Computed values

r2SCAN, quasi-harmonic to first order predicts that MgP2N4 in R-3 has a r2SCAN-calculated average linear thermal expansivity at T = 300 K of 1.9 ×10⁻⁶ K⁻¹, a r2SCAN average linear TEC in the range 300–1000 K of 3.5 ×10⁻⁶ K⁻¹, a mode-averaged Grüneisen parameter at 300 K calculated with the r²SCAN functional of 0.51 and an isochoric temperature derivative of pressure at 300 K from r2SCAN of 1.10 MPa/K. r2SCAN, quasi-harmonic to first order predicts that MgAl2O4 spinel has a r2SCAN-calculated average linear thermal expansivity at T = 300 K of 5.7 ×10⁻⁶ K⁻¹, a r2SCAN average linear TEC in the range 300–1000 K of 7.8 ×10⁻⁶ K⁻¹, a mode-averaged Grüneisen parameter at 300 K calculated with the r²SCAN functional of 1.15 and an isochoric temperature derivative of pressure at 300 K from r2SCAN of 3.32 MPa/K. Experimentally, it has a linear thermal expansion coefficient of 7.6 10⁻⁶/K (cubic, 298 K) and a Grüneisen parameter of 1.4 (thermodynamic gamma). r2SCAN, quasi-harmonic to first order predicts that Li3Pd2Be13 in P-6m2 has a r2SCAN-calculated average linear thermal expansivity at T = 300 K of 13.1 ×10⁻⁶ K⁻¹, a r2SCAN average linear TEC in the range 300–1000 K of 16.4 ×10⁻⁶ K⁻¹, a mode-averaged Grüneisen parameter at 300 K calculated with the r²SCAN functional of 1.29 and an isochoric temperature derivative of pressure at 300 K from r2SCAN of 3.95 MPa/K. r2SCAN, quasi-harmonic to first order predicts that RuTe2 in Pa-3 has a r2SCAN-calculated average linear thermal expansivity at T = 300 K of 7.8 ×10⁻⁶ K⁻¹, a r2SCAN average linear TEC in the range 300–1000 K of 8.1 ×10⁻⁶ K⁻¹, a mode-averaged Grüneisen parameter at 300 K calculated with the r²SCAN functional of 1.58 and an isochoric temperature derivative of pressure at 300 K from r2SCAN of 2.77 MPa/K. r2SCAN, quasi-harmonic to first order gives wurtzite BeTe in P63mc a r2SCAN-calculated average linear thermal expansivity at T = 300 K of 8.3 ×10⁻⁶ K⁻¹, a r2SCAN average linear TEC in the range 300–1000 K of 10.0 ×10⁻⁶ K⁻¹, a mode-averaged Grüneisen parameter at 300 K calculated with the r²SCAN functional of 0.95 and an isochoric temperature derivative of pressure at 300 K from r2SCAN of 1.43 MPa/K. In the lab, BeTe (F-43m) shows a linear thermal expansion coefficient of 7.66 10⁻⁶/K (300 K, handbook value). r2SCAN, quasi-harmonic to first order gives LaNbO4 in P21/c a r2SCAN-calculated average linear thermal expansivity at T = 300 K of 7.7 ×10⁻⁶ K⁻¹, a r2SCAN average linear TEC in the range 300–1000 K of 8.6 ×10⁻⁶ K⁻¹, a mode-averaged Grüneisen parameter at 300 K calculated with the r²SCAN functional of 1.21, an isochoric temperature derivative of pressure at 300 K from r2SCAN of 2.86 MPa/K, an α_a (300 K, r2SCAN) of 9.7 ×10⁻⁶ K⁻¹ and a linear thermal expansion coefficient along the b axis at 300 K (r2SCAN) of 10.8 ×10⁻⁶ K⁻¹. In experiments on LaNbO4 (fergusonite, C2/c), the linear thermal expansion coefficient is 15.3 10⁻⁶/K (298 to 773 K, undoped, on cooling in moist Ar, dilatometry). In experiments on LaNbO4 (monoclinic fergusonite-type, C2/c), the linear thermal expansion coefficient is 17.3 10⁻⁶/K (average below the monoclinic-tetragonal transition). r2SCAN, quasi-harmonic to first order gives Mn2TiO6 in P42/mnm a r2SCAN-calculated average linear thermal expansivity at T = 300 K of 5.3 ×10⁻⁶ K⁻¹, a r2SCAN average linear TEC in the range 300–1000 K of 6.9 ×10⁻⁶ K⁻¹, a mode-averaged Grüneisen parameter at 300 K calculated with the r²SCAN functional of 1.22 and an isochoric temperature derivative of pressure at 300 K from r2SCAN of 3.75 MPa/K. r2SCAN, quasi-harmonic to first order predicts that YCoC2 in Amm2 has a r2SCAN-calculated average linear thermal expansivity at T = 300 K of 7.4 ×10⁻⁶ K⁻¹, a r2SCAN average linear TEC in the range 300–1000 K of 8.8 ×10⁻⁶ K⁻¹, a mode-averaged Grüneisen parameter at 300 K calculated with the r²SCAN functional of 1.42 and an isochoric temperature derivative of pressure at 300 K from r2SCAN of 3.64 MPa/K. r2SCAN, quasi-harmonic to first order gives Li3Ag2F4 in P-3m1 a r2SCAN-calculated average linear thermal expansivity at T = 300 K of 31.6 ×10⁻⁶ K⁻¹, a mode-averaged Grüneisen parameter at 300 K calculated with the r²SCAN functional of 2.13 and an isochoric temperature derivative of pressure at 300 K from r2SCAN of 7.43 MPa/K. r2SCAN, quasi-harmonic to first order gives NiZn2 in Pnma a r2SCAN-calculated average linear thermal expansivity at T = 300 K of 16.5 ×10⁻⁶ K⁻¹, a r2SCAN average linear TEC in the range 300–1000 K of 17.2 ×10⁻⁶ K⁻¹, a mode-averaged Grüneisen parameter at 300 K calculated with the r²SCAN functional of 2.11 and an isochoric temperature derivative of pressure at 300 K from r2SCAN of 6.80 MPa/K. r2SCAN, quasi-harmonic to first order gives α-MnSe in Fm-3m a r2SCAN-calculated average linear thermal expansivity at T = 300 K of 16.2 ×10⁻⁶ K⁻¹, a r2SCAN average linear TEC in the range 300–1000 K of 16.6 ×10⁻⁶ K⁻¹, a mode-averaged Grüneisen parameter at 300 K calculated with the r²SCAN functional of 1.73 and an isochoric temperature derivative of pressure at 300 K from r2SCAN of 3.47 MPa/K. r2SCAN, quasi-harmonic to first order predicts that V2CrGa in F-43m has a r2SCAN-calculated average linear thermal expansivity at T = 300 K of 10.8 ×10⁻⁶ K⁻¹, a r2SCAN average linear TEC in the range 300–1000 K of 10.8 ×10⁻⁶ K⁻¹, a mode-averaged Grüneisen parameter at 300 K calculated with the r²SCAN functional of 1.30 and an isochoric temperature derivative of pressure at 300 K from r2SCAN of 3.61 MPa/K. r2SCAN, quasi-harmonic to first order gives BaB2C16 in Cmmm a r2SCAN-calculated average linear thermal expansivity at T = 300 K of 1.1 ×10⁻⁶ K⁻¹, a r2SCAN average linear TEC in the range 300–1000 K of 2.3 ×10⁻⁶ K⁻¹, a mode-averaged Grüneisen parameter at 300 K calculated with the r²SCAN functional of 0.13 and an isochoric temperature derivative of pressure at 300 K from r2SCAN of 0.16 MPa/K. r2SCAN, quasi-harmonic to first order predicts that TiCoB in Cmcm has a r2SCAN-calculated average linear thermal expansivity at T = 300 K of 6.7 ×10⁻⁶ K⁻¹, a r2SCAN average linear TEC in the range 300–1000 K of 8.0 ×10⁻⁶ K⁻¹, a mode-averaged Grüneisen parameter at 300 K calculated with the r²SCAN functional of 1.35 and an isochoric temperature derivative of pressure at 300 K from r2SCAN of 4.03 MPa/K. r2SCAN, quasi-harmonic to first order gives AlB2-type YB2 a r2SCAN-calculated average linear thermal expansivity at T = 300 K of 6.7 ×10⁻⁶ K⁻¹, a r2SCAN average linear TEC in the range 300–1000 K of 8.4 ×10⁻⁶ K⁻¹, a mode-averaged Grüneisen parameter at 300 K calculated with the r²SCAN functional of 1.31 and an isochoric temperature derivative of pressure at 300 K from r2SCAN of 3.27 MPa/K. In the lab, it shows a linear thermal expansion coefficient of 8.5 10⁻⁶/K (along c, 300 to 900 K). r2SCAN, quasi-harmonic to first order predicts that monoclinic AlNbO4 in C2/m has a r2SCAN-calculated average linear thermal expansivity at T = 300 K of 3.4 ×10⁻⁶ K⁻¹, a r2SCAN average linear TEC in the range 300–1000 K of 4.8 ×10⁻⁶ K⁻¹, a mode-averaged Grüneisen parameter at 300 K calculated with the r²SCAN functional of 0.78, an isochoric temperature derivative of pressure at 300 K from r2SCAN of 1.92 MPa/K, an α_a (300 K, r2SCAN) of 3.1 ×10⁻⁶ K⁻¹ and a linear thermal expansion coefficient along the b axis at 300 K (r2SCAN) of 2.5 ×10⁻⁶ K⁻¹. r2SCAN, quasi-harmonic to first order gives scheelite-type YAsO4 in I41/a a r2SCAN-calculated average linear thermal expansivity at T = 300 K of 6.8 ×10⁻⁶ K⁻¹, a r2SCAN average linear TEC in the range 300–1000 K of 8.1 ×10⁻⁶ K⁻¹, a mode-averaged Grüneisen parameter at 300 K calculated with the r²SCAN functional of 1.23 and an isochoric temperature derivative of pressure at 300 K from r2SCAN of 3.14 MPa/K. r2SCAN, quasi-harmonic to first order gives V4Mn3Al in R3m a r2SCAN-calculated average linear thermal expansivity at T = 300 K of 13.5 ×10⁻⁶ K⁻¹, a r2SCAN average linear TEC in the range 300–1000 K of 14.6 ×10⁻⁶ K⁻¹, a mode-averaged Grüneisen parameter at 300 K calculated with the r²SCAN functional of 1.36 and an isochoric temperature derivative of pressure at 300 K from r2SCAN of 3.89 MPa/K. r2SCAN, quasi-harmonic to first order gives LuIr3Si7 in R-3c a r2SCAN-calculated average linear thermal expansivity at T = 300 K of 6.5 ×10⁻⁶ K⁻¹, a r2SCAN average linear TEC in the range 300–1000 K of 7.1 ×10⁻⁶ K⁻¹, a mode-averaged Grüneisen parameter at 300 K calculated with the r²SCAN functional of 1.54 and an isochoric temperature derivative of pressure at 300 K from r2SCAN of 3.68 MPa/K. r2SCAN, quasi-harmonic to first order gives double perovskite Ca2MgIrO6 a r2SCAN-calculated average linear thermal expansivity at T = 300 K of 9.4 ×10⁻⁶ K⁻¹, a r2SCAN average linear TEC in the range 300–1000 K of 11.0 ×10⁻⁶ K⁻¹, a mode-averaged Grüneisen parameter at 300 K calculated with the r²SCAN functional of 1.45 and an isochoric temperature derivative of pressure at 300 K from r2SCAN of 4.03 MPa/K. r2SCAN, quasi-harmonic to first order gives ε1-Cu3Ge in Pmmn a r2SCAN-calculated average linear thermal expansivity at T = 300 K of 19.1 ×10⁻⁶ K⁻¹, a mode-averaged Grüneisen parameter at 300 K calculated with the r²SCAN functional of 2.49 and an isochoric temperature derivative of pressure at 300 K from r2SCAN of 8.00 MPa/K. r2SCAN+rVV10, quasi-harmonic to first order predicts that In3AlN4 in I-42m has a r2SCAN-calculated average linear thermal expansivity at T = 300 K of 3.6 ×10⁻⁶ K⁻¹, a r2SCAN average linear TEC in the range 300–1000 K of 5.0 ×10⁻⁶ K⁻¹, a mode-averaged Grüneisen parameter at 300 K calculated with the r²SCAN functional of 0.78 and an isochoric temperature derivative of pressure at 300 K from r2SCAN of 1.68 MPa/K. r2SCAN, quasi-harmonic to first order predicts that LaScSe3 in Pnma has a r2SCAN-calculated average linear thermal expansivity at T = 300 K of 11.4 ×10⁻⁶ K⁻¹, a r2SCAN average linear TEC in the range 300–1000 K of 11.8 ×10⁻⁶ K⁻¹, a mode-averaged Grüneisen parameter at 300 K calculated with the r²SCAN functional of 1.43 and an isochoric temperature derivative of pressure at 300 K from r2SCAN of 2.18 MPa/K. r2SCAN, quasi-harmonic to first order predicts that CuBe3AlO5 in P3m1 has a r2SCAN-calculated average linear thermal expansivity at T = 300 K of 5.2 ×10⁻⁶ K⁻¹, a r2SCAN average linear TEC in the range 300–1000 K of 7.9 ×10⁻⁶ K⁻¹, a mode-averaged Grüneisen parameter at 300 K calculated with the r²SCAN functional of 1.02 and an isochoric temperature derivative of pressure at 300 K from r2SCAN of 3.13 MPa/K. r2SCAN, quasi-harmonic to first order gives Hf2Mn3Co in P4332 a r2SCAN-calculated average linear thermal expansivity at T = 300 K of 9.5 ×10⁻⁶ K⁻¹, a r2SCAN average linear TEC in the range 300–1000 K of 9.8 ×10⁻⁶ K⁻¹, a mode-averaged Grüneisen parameter at 300 K calculated with the r²SCAN functional of 1.27 and an isochoric temperature derivative of pressure at 300 K from r2SCAN of 3.23 MPa/K. r2SCAN, quasi-harmonic to first order gives ScAlO3 in C2/m a r2SCAN-calculated average linear thermal expansivity at T = 300 K of 4.4 ×10⁻⁶ K⁻¹, a r2SCAN average linear TEC in the range 300–1000 K of 6.0 ×10⁻⁶ K⁻¹, a mode-averaged Grüneisen parameter at 300 K calculated with the r²SCAN functional of 0.86 and an isochoric temperature derivative of pressure at 300 K from r2SCAN of 2.19 MPa/K. As measured, ScAlO3 (Pnma) has a linear thermal expansion coefficient of 9 10⁻⁶/K (283 to 1373 K, high-temperature X-ray powder diffraction). r2SCAN, quasi-harmonic to first order gives YTh3In2 in Fmm2 a r2SCAN-calculated average linear thermal expansivity at T = 300 K of 11.8 ×10⁻⁶ K⁻¹, a r2SCAN average linear TEC in the range 300–1000 K of 12.3 ×10⁻⁶ K⁻¹, a mode-averaged Grüneisen parameter at 300 K calculated with the r²SCAN functional of 1.57 and an isochoric temperature derivative of pressure at 300 K from r2SCAN of 2.16 MPa/K. r2SCAN, quasi-harmonic to first order gives Ag6Zn2Si in Imm2 a r2SCAN-calculated average linear thermal expansivity at T = 300 K of 21.2 ×10⁻⁶ K⁻¹, a mode-averaged Grüneisen parameter at 300 K calculated with the r²SCAN functional of 2.52 and an isochoric temperature derivative of pressure at 300 K from r2SCAN of 6.26 MPa/K. r2SCAN, quasi-harmonic to first order predicts that MnCu3 in P63/mmc has a r2SCAN-calculated average linear thermal expansivity at T = 300 K of 16.1 ×10⁻⁶ K⁻¹, a r2SCAN average linear TEC in the range 300–1000 K of 16.7 ×10⁻⁶ K⁻¹, a mode-averaged Grüneisen parameter at 300 K calculated with the r²SCAN functional of 2.00 and an isochoric temperature derivative of pressure at 300 K from r2SCAN of 6.37 MPa/K. r2SCAN, quasi-harmonic to first order gives RuPdAs6 in Pn-3 a r2SCAN-calculated average linear thermal expansivity at T = 300 K of 7.5 ×10⁻⁶ K⁻¹, a r2SCAN average linear TEC in the range 300–1000 K of 8.0 ×10⁻⁶ K⁻¹, a mode-averaged Grüneisen parameter at 300 K calculated with the r²SCAN functional of 1.35 and an isochoric temperature derivative of pressure at 300 K from r2SCAN of 2.65 MPa/K. r2SCAN, quasi-harmonic to first order gives EuCuIn4 in Cmcm a r2SCAN-calculated average linear thermal expansivity at T = 300 K of 20.7 ×10⁻⁶ K⁻¹, a mode-averaged Grüneisen parameter at 300 K calculated with the r²SCAN functional of 1.92 and an isochoric temperature derivative of pressure at 300 K from r2SCAN of 3.34 MPa/K. r2SCAN, quasi-harmonic to first order predicts that Al3O3N in P63/m has a r2SCAN-calculated average linear thermal expansivity at T = 300 K of 1.1 ×10⁻⁶ K⁻¹, a r2SCAN average linear TEC in the range 300–1000 K of 2.8 ×10⁻⁶ K⁻¹, a mode-averaged Grüneisen parameter at 300 K calculated with the r²SCAN functional of 0.24 and an isochoric temperature derivative of pressure at 300 K from r2SCAN of 0.54 MPa/K.